Cd2SSe in P-4m2, -1% strain applied along the [001] axis; HSE06@PBE; theoretical Eg 1.65 eV
rocksalt MgSe in Fm-3m, +1.5% strain applied along the [110] axis; GW (G0W0@PBEsol); theoretical Eg 2.71 eV; vs measured: unstrained MgSe (zinc blende, F-43m): band gap = 4.05 eV (300 K)
InAlN2 in R3m, -0.8% equibiaxial strain in (0001); HSE06@PBE; theoretical Eg 1.91 eV; vs measured: Al0.5In0.5N (alloy, wurtzite, P63mc): optical gap = 2.56 eV (film, sputtered on sapphire, degenerate n-type 10^20-10^21 cm-3, Burstein-Moss shifted)
antifluorite Li2S; WC; theoretical Eg 3.20 eV
rocksalt BaS in Fm-3m, P = 6 GPa; revTPSS; theoretical Eg 2.03 eV; vs measured: BaS (rock salt, Fm-3m) at ambient pressure: band gap = 3.8 eV (indirect)
half-Heusler ScNiSb; GW (G0W0@PBE); theoretical Eg 0.66 eV; vs measured: band gap = 0.38 eV (Arrhenius fit of resistivity)
CdIrSi3 in I4mm; PBEsol; theoretical Eg 0.00 eV
α-KHF2 in I4/mcm, P = 8 GPa; HSE06@PBE; theoretical Eg 10.25 eV
zincblende HgSe in F-43m, P = 8 GPa; r²SCAN+D3(BJ); theoretical Eg 0.00 eV; vs measured: HgSe (F-43m) at ambient pressure: band gap = 0.0 eV (zero-gap material)
Li3As in P63/mmc, fixed Li3P cell; B3LYP; theoretical Eg 1.82 eV
GaP, +1.5% equibiaxial strain in (001); PBEsol0; theoretical Eg 2.62 eV; vs measured: unstrained GaP (zinc blende, F-43m): band gap = 2.26 eV (indirect)
AlSb; HSE06; theoretical Eg 1.82 eV; vs measured: band gap = 1.6 eV (300 K)